First-principles data

Pb2GaSbO6 (space group #123), -2% biaxial strain in the (100) plane by PBE -> lattice constant c 7.974 Å, density 9.178 g/cm³, mean distance to the nearest neighbour 2.109 Å, shortest distance from Ga to its first shell of neighbours 1.961 Å, longest distance from Ga to its first shell of neighbours 2.030 Å, strain normal to the (100) plane 1.465 %
39R-carborundum, -1.5% biaxial strain in the (11-20) plane by PBEsol -> lattice constant c 96.69 Å, density 3.302 g/cm³, mean distance to the nearest neighbour 1.865 Å, shortest distance from C to its first shell of neighbours 1.864 Å, longest distance from C to its first shell of neighbours 1.877 Å, strain normal to the (11-20) plane 0.589 %; vs measured: unstrained SiC (4-layer polytype, P63mc): density = 3.2 g/cm³ (ceramic, sintered, mixed 4H/6H, powder with 1.69 wt% O); unstrained SiC (α-SiC XIV, rhombohedral, R3m): a = 3.079, c = 98.11 Å (hexagonal axes)
hexagonal Mg2Ni (space group P6222), -1.2% biaxial strain in the (10-10) plane by PBEsol -> lattice constant c 12.90 Å, density 3.633 g/cm³, mean distance to the nearest neighbour 2.601 Å, shortest distance from Ni to its first shell of neighbours 2.541 Å, longest distance from Ni to its first shell of neighbours 2.662 Å, strain normal to the (10-10) plane 0.768 %; vs measured: unstrained Mg2Ni (hexagonal, P6222): a = 5.19, c = 13.22 Å, density = 3.43 g/cm³ (calculated from unit cell)
SnSi4C5 (space group R3m), +1.5% uniaxial strain along [11-20] by PBEsol -> lattice constant c 39.13 Å, density 4.197 g/cm³, mean distance to the nearest neighbour 1.904 Å, shortest distance from C to its first shell of neighbours 1.846 Å, longest distance from C to its first shell of neighbours 2.056 Å, mean transverse strain -0.249 %
Zr2GeSiO8 (space group #82), +0.8% uniaxial strain along [100] by PBE -> lattice constant c 10.64 Å, density 5.444 g/cm³, mean distance to the nearest neighbour 1.803 Å, shortest distance from Si to its first shell of neighbours 1.675 Å, longest distance from Si to its first shell of neighbours 1.677 Å, mean transverse strain -0.262 %
tetragonal lead titanium oxide (space group #99), +2.4% biaxial strain in the (100) plane by PBE -> lattice constant c 4.874 Å, density 6.947 g/cm³, mean distance to the nearest neighbour 1.993 Å, shortest distance from Ti to its first shell of neighbours 1.740 Å, longest distance from Ti to its first shell of neighbours 1.740 Å, strain normal to the (100) plane -1.663 %; vs measured: unstrained PbTiO3 (macedonite, tetragonal, P4mm): density = 7.82 g/cm³ (natural mineral); unstrained PbTiO3 (tetragonal perovskite, P4mm): a = 3.9, c = 4.142 Å (298 K, X-ray powder diffraction)
Zr2CH (space group #166) by PBEsol (remark: doubtful) -> lattice constant c 15.68 Å
LiBiCr4O8 (space group #119), +2.4% uniaxial strain along [100] by PBEsol -> lattice constant c 8.233 Å, density 5.897 g/cm³, mean distance to the nearest neighbour 2.002 Å, shortest distance from Bi to its first shell of neighbours 2.162 Å, longest distance from Bi to its first shell of neighbours 2.177 Å, mean transverse strain -1.043 %
smithsonite (zinc(II) carbonate) (space group #167), -2% biaxial strain in the (10-10) plane by PBE -> lattice constant c 14.98 Å, density 4.356 g/cm³, mean distance to the nearest neighbour 1.453 Å, shortest distance from Zn to its first shell of neighbours 2.092 Å, longest distance from Zn to its first shell of neighbours 2.159 Å; vs measured: unstrained ZnCO3 (R-3c): density = 4.4 g/cm³ (298 K); unstrained ZnCO3 (smithsonite, R-3c): a = 4.66, c = 15.02 Å
AuCoAs2 (space group #164), -1.5% biaxial strain in the (10-10) plane by PBE -> lattice constant c 5.248 Å, density 9.959 g/cm³, mean distance to the nearest neighbour 2.473 Å, shortest distance from Co to its first shell of neighbours 2.422 Å, longest distance from Co to its first shell of neighbours 2.624 Å, strain normal to the (10-10) plane 2.268 %
Co3Ni3Sb2 (space group P4mm), +1% uniaxial strain along [100] by PBEsol -> lattice constant c 7.289 Å, density 10.06 g/cm³, mean distance to the nearest neighbour 2.570 Å, shortest distance from Co to its first shell of neighbours 2.556 Å, longest distance from Co to its first shell of neighbours 2.605 Å, mean transverse strain -0.317 %
tetradymite-type Bi2Se2Te, +1.6% uniaxial strain along [11-20] by PBE+D3(BJ) -> lattice constant c 28.70 Å, density 7.799 g/cm³, mean distance to the nearest neighbour 2.944 Å, shortest distance from Bi to its first shell of neighbours 2.874 Å, longest distance from Bi to its first shell of neighbours 3.227 Å; vs measured: unstrained Bi2Se2Te (skippenite, R-3m): a = 4.183, c = 29.12 Å, density = 7.94 g/cm³ (calculated from X-ray cell)
RbLaIrO4 (space group I4mm), +1% biaxial strain in the (100) plane by PBE -> lattice constant c 12.95 Å, density 7.831 g/cm³, mean distance to the nearest neighbour 2.155 Å, shortest distance from Rb to its first shell of neighbours 2.607 Å, longest distance from Rb to its first shell of neighbours 2.939 Å, strain normal to the (100) plane -1.768 %
Si3C2Ge (space group Cm), -1.6% biaxial strain in the (001) plane by PBEsol (remark: doubtful) -> lattice constant c 7.107 Å, longest distance from C to its first shell of neighbours 2.133 Å, strain normal to the (001) plane 1.350 %
Sr2TiNbO6 (space group #123), +0.8% biaxial strain in the (100) plane by PBE -> lattice constant c 8.065 Å, density 5.268 g/cm³, mean distance to the nearest neighbour 2.152 Å, shortest distance from Ti to its first shell of neighbours 1.994 Å, longest distance from Ti to its first shell of neighbours 2.019 Å, strain normal to the (100) plane -0.427 %
Al2AsSb (space group R3m), +2.4% biaxial strain in the (10-10) plane by PBEsol -> lattice constant c 21.07 Å, density 3.871 g/cm³, mean distance to the nearest neighbour 2.541 Å, shortest distance from Sb to its first shell of neighbours 2.626 Å, longest distance from Sb to its first shell of neighbours 2.710 Å, strain normal to the (10-10) plane -1.575 %
Mn3Ge (space group #194), +2.4% biaxial strain in the (10-10) plane by PBE -> lattice constant c 4.279 Å, density 7.955 g/cm³, mean distance to the nearest neighbour 2.468 Å, shortest distance from Ge to its first shell of neighbours 2.529 Å, longest distance from Ge to its first shell of neighbours 2.714 Å, strain normal to the (10-10) plane -2.214 %; vs measured: unstrained Mn3Ge (hexagonal DO19, P63/mmc): a = 5.36, c = 4.32 Å
Si3C (space group R3m), at 15 GPa by PBEsol (remark: doubtful) -> lattice constant c 17.96 Å
Li2TaNbO6 (space group R3), +0.5% biaxial strain in the (11-20) plane by PBE -> lattice constant c 14.03 Å, density 5.833 g/cm³, mean distance to the nearest neighbour 1.939 Å, shortest distance from Ta to its first shell of neighbours 1.908 Å, longest distance from Ta to its first shell of neighbours 2.131 Å, strain normal to the (11-20) plane -0.305 %
SiH (space group #164) by r²SCAN+D3(BJ) (remark: doubtful) -> lattice constant c 4.943 Å; vs measured: a = 3.83, c = 5.4 Å (diffraction)
Cu2FeTiSe4 (space group #121) by r2SCAN (remark: doubtful) -> lattice constant c 11.01 Å
Mn3Co3Sn2 (space group #99), +2.25% uniaxial strain along [100] by PBEsol (remark: not the ground state) -> lattice constant c 7.053 Å, density 9.098 g/cm³, mean distance to the nearest neighbour 2.565 Å, shortest distance from Mn to its first shell of neighbours 2.529 Å, longest distance from Mn to its first shell of neighbours 2.738 Å, mean transverse strain -0.805 %
Ru2PtNi (space group P4/mmm), -2.4% uniaxial strain along [100] by PBEsol -> lattice constant c 3.863 Å, density 14.55 g/cm³, mean distance to the nearest neighbour 2.596 Å, shortest distance from Pt to its first shell of neighbours 2.596 Å, longest distance from Pt to its first shell of neighbours 2.683 Å, mean transverse strain 0.855 %
FeCo7 (space group P4/mmm), -1% uniaxial strain along [100] by PBEsol -> lattice constant c 6.998 Å, density 9.278 g/cm³, mean distance to the nearest neighbour 2.437 Å, shortest distance from Fe to its first shell of neighbours 2.447 Å, longest distance from Fe to its first shell of neighbours 2.488 Å, mean transverse strain 0.394 %